formula, symmetry, functional, K_0 [GPa], experimental value
Fe2BaAs2, I4/mmm, r2SCAN, 60, "bulk modulus = 65.7 GPa (tetragonal ThCr2Si2-type, 300 K, high-pressure synchrotron powder XRD)"